Simulation summary

Compound  Space group  Case  Method  Remark  Result  observed
intermetallic Zr2TiCu  P4/mmm  -  r²SCAN+D3(BJ)-ATM  -  DOS within ~0.2 eV of E_F 0.719 states/eV per atom; avg. Fermi velocity v_F 2.927 10⁵ m/s  -
intermetallic Sc4PtZn2Ga  R-3m  neutral Zn_Pt defect, supercell size: 32 atoms, reference: pure elements  DFT-PBEsol  -  defect formation enthalpy ΔH_f 1.8 eV  -
lanthanum scandium nickel silicide (LaScNi2Si2)  P-3m1  -  DFT-PBEsol  -  enthalpy of formation -0.9 eV per atom  -
La2ScTiO6  P21/c  (010) surface, 5.7 Å film  DFT-HSE06  -  net magnetization 0.1 μ_B/atom  -
intermetallic TiMo2Al2  P4/mbm  -  DFT-HSE06  -  DOS within ~0.2 eV of E_F 0.161 states/eV per atom  -
2H-vanadium diselenide  -  -  HSE03  -  maximum local spin moment 1.339 μB  -
cadmium cobalt fluoride (CdCo2F6)  P-31m  (10-10) facet, thickness t = 17.9 Å  LDA+U  -  net magnetization 0.7 μ_B/atom  -
ordered AlP0.75As0.25  Amm2  neutral P_Al defect (site 1 of 5), 32 atoms per supercell  DFT-r2SCAN  -  mean radial displacement of the defect's first coordination shell (positive outward) 0.040 Å; maximum host-atom displacement 0.073 Å  -
manganese rhenium cadmium germanide (Mn2ReCdGe2)  Cccm  -  DFT-r2SCAN  -  enthalpy of formation 0.1 eV per atom  -
Ti4GaC3 MAX phase  -  N_C defect (site 2 of 2), dopant: N, 16.7%  DFT-PBEsol  -  DOS within ~0.4 eV of E_F 0.316 states/eV per atom  -
CdSb6S8I4  P-1  neutral Cd-on-I antisite (3-fold site), 38-atom cell  DFT-r2SCAN  -  mean radial displacement of the defect's first coordination shell (positive outward) -0.179 Å; maximum host-atom displacement 0.533 Å  -
intermetallic Sc2PdPt8Bi  I4/mmm  intermediate pair configuration  r²SCAN+SOC  -  DOS within ~0.4 eV of E_F 0.489 states/eV per atom  -
PdNi3GeSi  P3m1  (11-20) facet, thickness t = 4.0 Å  DFT-r2SCAN  -  DOS within ~0.2 eV of E_F 0.950 states/eV per atom  -
HfZr3C2N2  Pmm2  Nb substituting for Zr (site 3 of 3), 1 in 12  OFR2  doubtful: it includes the strain energy of another functional's geometry  substitution energy 1.0 eV  -
Ba2Sr3Ca4  C2/m  (001) surface, 8.6 Å film  DFT-HSE06  -  workfunction 2.6 eV  -
Ga2S2Se  I41md  -  DSH  -  calculated energy band gap 4.1 eV  -
lead manganese chloride (PbMn2Cl6)  P-31m  (11-20) facet, thickness t = 9.7 Å  DFT-HSE06  -  mean nearest-neighbor separation 2.525 Å; vertical distance between the film's topmost and bottommost nuclei 8.949 Å; minimum nearest-neighbour distance 2.436 Å  -
magnesium rhodium germanide (MgRh4Ge6)  I-42m  -  rMS-RPBEl  -  DOS within ~0.4 eV of E_F 0.225 states/eV per atom  -
intermetallic Ta2Rh2In  I4/mmm  -  r²SCAN+SOC  -  DOS within ~0.2 eV of E_F 0.688 states/eV per atom  -
zircon-type yttrium orthovanadate  -  Cd_V defect, 1-in-6 replacement  DD-r²SCANH  doubtful  calculated largest energy gap near the Fermi level 2.720 eV  undoped YVO4 (I41/amd): band gap 3.78 eV (optical absorption)
ScSeS  P-1  (100) surface, 14.9 Å film  HSE12  -  calculated energy band gap 1.9 eV  -
indium gallium arsenide (In2GaAs3)  C2221  -  DFT-HSE06  -  calculated minimum direct band gap 0.658 eV  -
Cu6BiO8  Fm-3m  neutral C interstitial, 30-atom cell  DFT (LDA)  -  DOS within ~0.4 eV of E_F 0.469 states/eV per atom  -
RuSn2  I4/mcm  Ca substituting for Sn, 1 in 16  DFT-r2SCAN  -  substitution energy -0.7 eV  -